Formula	Space group	System	Theory	Remark	Highest zone-center phonon [cm-1]	measured
cuprite-type argentous oxide	Pn3̄m	-	SevenNet-l3i5 (machine-learned potential)	without LO-TO splitting	474	highest zone-centre phonon = 540 cm⁻¹ (powder, 300 K, far-infrared absorption)
CaAgAs	P-62m	-1.6% biaxial strain in the (0001) plane	PBE	without LO-TO splitting	234	-
GaZn	P4/mmm	on the lattice of AgZn	r2SCAN	without LO-TO splitting	144	-
HfO₇Y₂Zr	Cm	-	MACE-MPA-0 (machine-learned potential)	without LO-TO splitting	776	-
Ge2Si	P3m1	-	LDA	without LO-TO splitting	404	-
N₄TaW₂Zr	R3̄m	-	PET-OMAD-S (machine-learned potential)	without LO-TO splitting	590	-
1T-TaS2	P-3m1	-	PBE+D3(BJ)	without LO-TO splitting	378	TaS2 (2H, P63/mmc): highest zone-centre phonon = 400 cm⁻¹ (Raman spectroscopy)
TiFe3B4	Pm	-	MACE-MPA-0 (machine-learned potential)	without LO-TO splitting	727	-
GaInP₂	P4̄m2	on the lattice of InGaAs2	r2SCAN	without LO-TO splitting	301	unstrained GaInP2 (alloy, F-43m): highest zone-centre phonon = 372 cm⁻¹ (infrared transmission)
titania (anatase)	-	-1.5% uniaxial strain along [001]	rev-vdW-DF2	without LO-TO splitting	631	unstrained TiO2 (anatase, I41/amd): highest zone-centre phonon = 639 cm⁻¹ (powder, Raman)
Ge₂TaW	P4/mmm	-	MACE-MPA-0 (machine-learned potential)	without LO-TO splitting	225	-
In₂LiSn	Fm3̄m	-	PBEsol	without LO-TO splitting	174	-